DFT results

| Formula | Space group | System | Method | Remark | Result | experimental value |
|---|---|---|---|---|---|---|
| RuCo intermetallic | R-3m | - | GGA-PBEsol | not the ground state | density 11.21 g/cm³; mean distance to the nearest neighbour 2.540 Å; lattice constant a 2.578 Å; lattice constant c 12.35 Å; mean distance from the Co site to its 12 nearest neighbours 2.559 Å | - |
| K2TlSbBr6 | Fm-3m | - | GGA-PBEsol | - | density 3.772 g/cm³; mean distance to the nearest neighbour 3.062 Å; lattice constant a 11.59 Å; mean distance from the Sb site to its 6 nearest neighbours 2.771 Å | - |
| Cs2PdI6 | Fm-3m | -1% uniaxial strain along [110] | GGA-PBEsol | - | density 5.404 g/cm³; mean distance to the nearest neighbour 2.960 Å; shortest distance from Pd to its first shell of neighbours 2.686 Å; longest distance from Pd to its first shell of neighbours 2.690 Å; mean transverse strain 0.481 % | - |
| SnO | Cmce | started as Cmc21 | PBE+D3(BJ) | - | density 6.411 g/cm³; mean distance to the nearest neighbour 2.164 Å; lattice constant a 4.590 Å; lattice constant b 5.134 Å; lattice constant c 11.85 Å; shortest distance from Sn to another atom 2.164 Å | SnO (tetragonal, PbO (red) type, P4/nmm): density = 6.4 g/cm³ (X-ray) |
| strontium ruthenium titanium oxide (Sr2RuTiO6) | I4/m | - | GGA-PBEsol | - | density 5.889 g/cm³; mean distance to the nearest neighbour 2.087 Å; lattice constant a 5.505 Å; lattice constant c 7.819 Å; mean distance from the Ti site to its 6 nearest neighbours 1.945 Å | - |
| TiGe3C4 | P3m1 | - | DFT-LDA | - | density 5.458 g/cm³; mean distance to the nearest neighbour 1.967 Å; lattice constant a 3.232 Å; lattice constant c 10.56 Å; mean distance from the Ge site to its 4 nearest neighbours 1.972 Å | - |
| B20 CoSi | - | -0.5% biaxial strain in the (001) plane | GGA-PBE | - | density 6.692 g/cm³; mean distance to the nearest neighbour 2.312 Å; shortest distance from Co to its first shell of neighbours 2.312 Å; longest distance from Co to its first shell of neighbours 2.727 Å; strain normal to the (001) plane 0.404 % | unstrained CoSi (cubic, P213): density = 6.6 g/cm³ |
| NaHgAs | P4/nmm | - | GGA-PBEsol | - | density 7.004 g/cm³; mean distance to the nearest neighbour 2.876 Å; lattice constant a 4.440 Å; lattice constant c 7.181 Å; mean distance from the Hg site to its 4 nearest neighbours 2.815 Å | - |
| mercury manganese telluride (HgMnTe2) | Cm | - | GGA-PBEsol | - | density 6.681 g/cm³; mean distance to the nearest neighbour 2.701 Å; lattice constant a 7.710 Å; lattice constant b 4.531 Å; lattice constant c 7.706 Å; β of the conventional cell 109.4 ° | - |
| lithium phosphide (Li3P) | P6/mmm | - | GGA-PBE | - | density 1.092 g/cm³; mean distance to the nearest neighbour 2.451 Å; lattice constant a 4.374 Å; lattice constant c 4.751 Å; mean distance from the P site to its 8 nearest neighbours 2.488 Å | Li3P (hexagonal, P63/mmc): density = 1.43 g/cm³ |
| Bi2Pd intermetallic | I4/mmm | - | r2SCAN+D3(BJ) | - | density 11.86 g/cm³; mean distance to the nearest neighbour 2.961 Å; lattice constant a 3.368 Å; lattice constant c 12.95 Å; shortest distance from Pd to another atom 2.961 Å | density = 11.87 g/cm³ (β, X-ray density), a = 3.369, c = 12.98 Å (tetragonal beta phase, single crystal, X-ray diffraction) |
| strontium tantalum telluride (SrTaTe3) | P63/mmc | - | GGA-PBEsol | - | density 7.191 g/cm³; mean distance to the nearest neighbour 2.963 Å; lattice constant a 7.626 Å; lattice constant c 5.973 Å; mean distance from the Sr site to its 12 nearest neighbours 3.715 Å | - |
| beta-Sn | - | - | GGA-PBE | - | density 6.949 g/cm³; mean distance to the nearest neighbour 3.073 Å; lattice constant a 5.930 Å; lattice constant c 3.226 Å; shortest distance from Sn to another atom 3.073 Å | density = 7.28 g/cm³ (white tin, 293 K), a = 5.832, c = 3.182 Å (β (tetragonal)) |
| PI3 | R-3 | - | PBE+D3(BJ) | - | density 4.730 g/cm³; mean distance to the nearest neighbour 2.539 Å; lattice constant a 7.000 Å; lattice constant c 20.43 Å; mean distance from the P site to its 6 nearest neighbours 2.898 Å | PI3 (hexagonal, P63): density = 4.18 g/cm³ (X-ray density) |
| lead zinc selenide (Pb6ZnSe7) | R-3m | - | GGA-PBEsol | - | density 8.236 g/cm³; mean distance to the nearest neighbour 2.973 Å; lattice constant a 4.227 Å; lattice constant c 72.77 Å; mean distance from the Se site to its 6 nearest neighbours 2.997 Å | - |
| lanthanum nickel aluminum oxide (La2NiAlO6) | P4/mmm | - | GGA-PBE | - | density 6.824 g/cm³; mean distance to the nearest neighbour 2.062 Å; lattice constant a 3.836 Å; lattice constant c 7.596 Å; mean distance from the Ni site to its 6 nearest neighbours 1.912 Å | - |